[MACE-MPA-0 (machine-learned potential)] Ni₂AuSn₄ (space group C2/m, no. 12): atomic volume = 20.5 Å³/atom
[PBEsol+D3] K₄LiCuAsSb (space group Cm, no. 8): atomic volume = 29.3 Å³/atom
[MACE-MPA-0 (machine-learned potential)] RuIrS₄ (space group P2₁/c, no. 14): atomic volume = 15.3 Å³/atom
[GGA-PBEsol] Fe₂SN₃ (space group Pm, no. 6): atomic volume = 8.7 Å³/atom
[r²SCAN] Pb₅HgSe₆ (space group C2/m, no. 12): atomic volume = 28.6 Å³/atom
[EAM (force field)] Pd₂AuCu₂ (space group Cmcm, no. 63) (remark: doubtful: it relaxed to a cell whose proportions differ from the given one's by over 8%): atomic volume = 14.1 Å³/atom
[GGA-PBEsol] Ti₆AlCdP (space group P6̄2c, no. 190): atomic volume = 16.3 Å³/atom
[GGA-PBEsol] VB (space group I41/amd): atomic volume = 8.9 Å³/atom; vs expt.: VB (Cmcm): volume 9.43 Å³/atom (diffraction)